Simulation summary

Within SCAN, silver arsenide [Pmm2, #25] is found to have a calculated band gap E$_g$ of 0.00 eV.

Within PET-MAD-S 1.6 (machine-learned potential), Ga$_3$As$_2$Sb [I-4m2, #119] is found to have an average volume per atom of 24.8 Å³ per atom.

SrZr$_3$O$_6$ [R32, #155] (at 15 GPa) was studied in r2SCAN meta-GGA, where its calculated band gap E$_g$ equals 0.34 eV.

Within GGA-PBE, W$_2$MoSe$_9$ [Cmmm, #65] is found to have an average volume per atom of 32.8 Å³ per atom.

HgZnS$_2$ [P6$_3$mc, #186] (+2.25% uniaxial strain along [1-100]) was studied in GGA-PBE, where its calculated band gap E$_g$ equals 0.30 eV.

Within MACE-MPA-0 (machine-learned potential), WMo$_2$CrN$_4$ [P3m1, #156] (-1.5% biaxial strain in the (0001) plane) is found to have an average volume per atom of 9.5 Å³ per atom.

Na$_2$OsSe$_4$ [P-62m, #189] was studied in GGA-PBE, where its ρ$_{calc}$ equals 5.815 g cm⁻³, its mean NN distance equals 2.647 angstrom, its unit cell dimension a equals 13.15 angstrom, its c lattice constant equals 3.158 angstrom and its average distance from the Se site to the atoms in its nearest-neighbour shell equals 2.517 angstrom.

Ba3SrMo4O16 [P1] (+0.75% biaxial strain in the (010) plane) was studied in r2SCAN meta-GGA, where its energy difference ΔE with respect to the unstrained lattice equals 0.658 meV per atom and its ⟨σ$_∥$⟩ (tension positive) equals 0.845 GPa.

Sc$_2$InGaO$_6$ [P-3m1, #164] was studied in SevenNet-0 (machine-learned potential), where its average volume per atom equals 12.6 Å³ per atom.

zirconium tetrachloride [P2/c, #13] (-1% uniaxial strain along [100]) was studied in PBE+D3(BJ), where its average volume per atom equals 27.4 Å³ per atom. When unstrained ZrCl4 (P2/c) is measured, the volume is 27.82 Å³/atom (diffraction).

Within GGA-PBEsol, PdNiGeSi [Pm, #6] (at 3 GPa) is found to have a calculated band gap E$_g$ of 0.00 eV.

Al$_2$CS [R3m, #160] (-3.6% biaxial strain in the (0001) plane) was studied in GGA-PBE, where its unit cell dimension a equals 3.332 angstrom, its c lattice constant equals 18.50 angstrom, its ρ$_{calc}$ equals 2.744 g cm⁻³, its mean NN distance equals 2.015 angstrom, its min. S–1NN distance equals 2.287 angstrom and its longest S–neighbour distance in the first coordination sphere equals 2.639 angstrom.

Sn$_3$Ge$_2$C [P3m1, #156] (-2.4% biaxial strain in the (0001) plane) was studied in PBEsol+SOC, where its average DOS within approximately ±0.2 eV of the Fermi level equals 0.296 states/eV per atom.

delafossite AgTaN$_2$ was studied in mBJ, where its calculated direct band gap equals 1.736 eV.

Within SCAN, FeSbS$_2$Te$_2$ [P-6m2, #187] (remark: doubtful: it includes the strain energy of another functional's geometry) is found to have a formation energy per atom of 0.06 eV/atom.

C49 titanium disilicide [Cmcm, #63] (+1% biaxial strain in the (010) plane) was studied in GGA-PBE, where its unit cell dimension a equals 3.582 angstrom, its b equals 13.47 angstrom, its c lattice constant equals 3.614 angstrom, its ρ$_{calc}$ equals 3.962 g cm⁻³, its mean NN distance equals 2.523 angstrom and its min. Si–1NN distance equals 2.413 angstrom. In experiments on TiSi2 (Cmcm), a = 3.55, b = 13.49, c = 3.55 Å (film, X-ray diffraction, on the paper's own axes). In experiments on unstrained TiSi2 (C49, Cmcm), the density is 3.85 g/cm³ (X-ray).

Within r2SCAN meta-GGA, hcp cadmium [P6$_3$/mmc, #194] (+2% biaxial strain in the (0001) plane) (remark: doubtful) is found to have an avg. Fermi velocity v$_F$ of 12.53 10⁵ m/s and an energy difference ΔE with respect to the unstrained lattice of 5.708 meV per atom.

Within GGA-PBE, Ta6AgAl [Pm-3] (+1.5% biaxial strain in the (001) plane) is found to have an average DOS within approximately ±0.2 eV of the Fermi level of 1.375 states/eV per atom.

La$_2$YLuO$_6$ [Pm, #6] (+3% uniaxial strain along [100], other dimensions held) was studied in GGA-PBE, where its average electron effective mass equals 1.48 m_e.

Pt8GeSi7 [Pm] was studied in r2SCAN meta-GGA, where its average DOS within approximately ±0.4 eV of the Fermi level equals 0.233 states/eV per atom.

cubic perovskite potassium tantalate was studied in DFT-LDA (remark: without LO-TO splitting), where its maximum zone-center phonon frequency (no LO-TO splitting) equals 565 cm^-1. In experiments on it, the highest zone-centre phonon is 543 cm⁻¹ (powder, 300 K, infrared reflectivity).

Within HSEsol, Hg$_2$Cd$_3$S$_2$Se$_3$ [R3m, #160] is found to have a calculated direct band gap of 0.627 eV.

BaTi$_2$HfO$_6$ [P4/mmm, #123] was studied in PET-OMat-S (machine-learned potential), where its average volume per atom equals 12.2 Å³ per atom.

Within r2SCAN meta-GGA, marcasite iron ditelluride (remark: doubtful: it includes the strain energy of another functional's geometry) is found to have a formation energy per atom of -0.08 eV/atom. Experiment gives it a formation enthalpy of -17.2 kcal/mol (298 K).